Simulation summary

## Sr2CuO2Br2 in I4/mmm
HSE06+D3 results
remark: in its own antiferromagnetic order
magnetic moment per atom: 0.0 μ_B/atom

## FePS₃ (iron phosphorus trisulfide) in #12
AM05 results
remark: it relaxed far from the starting structure
magnetic moment per atom: 0.8 μ_B/atom

## orthorhombic Fe₇C₃ in #62
LDA results
magnetic moment per atom: 0.8 μ_B/atom

## Cs2CuCl4 in Pnma
vdW-DF3-opt2 results
remark: in its own antiferromagnetic order
magnetic moment per atom: 0.0 μ_B/atom
experimental value: Cs2CuCl4 (I4/mmm): saturation moment per atom 0.1457 μB (along c, 2 K, magnetometry)

## cubanite (CuFe₂S₃)
vdW-DF-cx results
remark: in its own antiferromagnetic order
magnetic moment per atom: 0.0 μ_B/atom

## pyrochlore ytterbium titanate
r2SCAN+D4 results
magnetic moment per atom: 0.2 μ_B/atom

## CdCl2-type nickel(II) chloride
r2SCAN+D4 results
remark: in its own antiferromagnetic order
magnetic moment per atom: 0.0 μ_B/atom

## Cr₅B₃ in #140
optB86b-vdW results
magnetic moment per atom: 0.0 μ_B/atom

## ZrAu₂ in #139
PBE+D3 results
magnetic moment per atom: 0.0 μ_B/atom

## LuFe₂O₄ in #166
r2SCAN0 results
remark: in its own antiferromagnetic order
magnetic moment per atom: 0.0 μ_B/atom
experimental value: net moment 0.414 μB/atom (a saturated moment, from the magnetisation)

## Co2SiO4 in Pnma
rev-vdW-DF2 results
remark: in its own antiferromagnetic order
magnetic moment per atom: 0.0 μ_B/atom

## Ti₂Ga in #194
PBE0 results
magnetic moment per atom: 0.3 μ_B/atom

## CaMn₂O₄ marokite
vdW-DF3-opt2 results
remark: in its own antiferromagnetic order
magnetic moment per atom: 0.0 μ_B/atom

## bcc vanadium
r2SCAN0 results
magnetic moment per atom: 1.0 μ_B/atom

## NiSO₄ (nickel(II) sulfate) in #63
GGA-PBEsol results
remark: in its own antiferromagnetic order
magnetic moment per atom: 0.0 μ_B/atom

## L21 Ru₂VSi
optB86b-vdW results
remark: in its own antiferromagnetic order
magnetic moment per atom: 0.0 μ_B/atom

## epsilon-FeSi in P213
r2SCAN+D3 results
magnetic moment per atom: 0.0 μ_B/atom
experimental value: FeSi (phase not stated): saturation moment per atom 0.1 μB (5 K, disordered alloy, per Fe atom, magnetisation measurements)

## Yb₂Ni₁₂P₇ in #174
rVV10 results
magnetic moment per atom: 0.0 μ_B/atom

## K₃Mo₁₀O₃₀ in #12
r2SCAN+D4 results
magnetic moment per atom: 0.0 μ_B/atom

## rutile CrO2 in P42/mnm
r2SCAN+D4 results
magnetic moment per atom: 0.7 μ_B/atom
experimental value: saturation moment per atom 0.69 μB (0 K)

## filled skutterudite CeOs₄P₁₂
revPBE results
magnetic moment per atom: 0.0 μ_B/atom

## CeB₆ (cerium hexaboride) in #221
GGA-PBE results
remark: in its own antiferromagnetic order
magnetic moment per atom: 0.0 μ_B/atom

## Co2TiGa in Fm-3m
PBE0 results
remark: in its own antiferromagnetic order
magnetic moment per atom: 0.0 μ_B/atom
experimental value: saturation moment per atom 0.2 μB (L2_1)

## hcp thulium in #194
revTPSS results
remark: 4f moments left out
magnetic moment per atom: 0.0 μ_B/atom
experimental value: saturation moment per atom 7.14 μB (low-temperature saturation magnetization)